[r2SCAN meta-GGA] LaNiZn (P-62m): calculated band gap = 0.0 eV
[r²SCANh] tetragonal PTO: calculated band gap = 2.8 eV
[PBE+SOC] SrPtSb (P-6m2, #187), +1.5% biaxial strain in (0001), no Poisson relaxation: calculated band gap = 0.0 eV
[HSE06@PBE] ordered Ge0.25Si0.75O2 (P3m1, #156): calculated band gap = 6.5 eV
[HSE06@PBE] ordered Sn0.2Si0.8C (P3m1, #156), at 3 GPa: calculated band gap = 1.5 eV
[LAK] AlB2-type scandium diboride: calculated band gap = 0.0 eV [experiment: band gap = 0 eV (a metal, no gap)]
[HSE06 hybrid DFT] tetrairon nitride (Fe4N) (Pm-3m, #221): calculated band gap = 0.0 eV
[HSE06@PBE] tin carbide (SnC) (P63mc, #186): calculated band gap = 1.6 eV
[GW (G0W0@PBE)] AlN (F-43m): calculated band gap = 4.7 eV [experiment: band gap = 5.34 eV (zinc blende, indirect)]
[mBJ] ordered Ta0.5Nb0.5AsO5 (Pm, #6), lattice fixed to that of TaNbV2O10: calculated band gap = 1.3 eV
[DFT (PBE)] Mn6IrPd (P-6m2, #187), ε_[0001] = -0.8%, uniaxial: calculated band gap = 0.0 eV
[SCAN] RhCoAl2 (P4/mmm, #123): calculated band gap = 0.0 eV
[r²SCANh] ordered Cd0.5Zn0.5S0.5Se0.5 (Pmm2, #25), ε_[001] = +0.8%, uniaxial: calculated band gap = 1.9 eV [experiment: Cd0.5Zn0.5S0.5Se0.5 (wurtzite, P63mc): band gap = 2.43 eV (film, 300 K, optical transmission)]
[LDA+SOC] tetragonal tungsten disilicide (I4/mmm, #139), (100) biaxial strain, ε = -2.25%: calculated band gap = 0.0 eV [experiment: WSi2 (hexagonal, P6222): band gap = 0.4 eV (film, from temperature dependence of resistivity, resistivity versus temperature)]
[HSEsol] WMoO6, sheet: calculated band gap = 2.5 eV
[r2SCAN meta-GGA] alpha-calcium, -3% strain along [001], no Poisson relaxation: calculated band gap = 0.0 eV [experiment: unstrained Ca (fcc, Fm-3m): band gap = 0 eV (a metal, no gap)]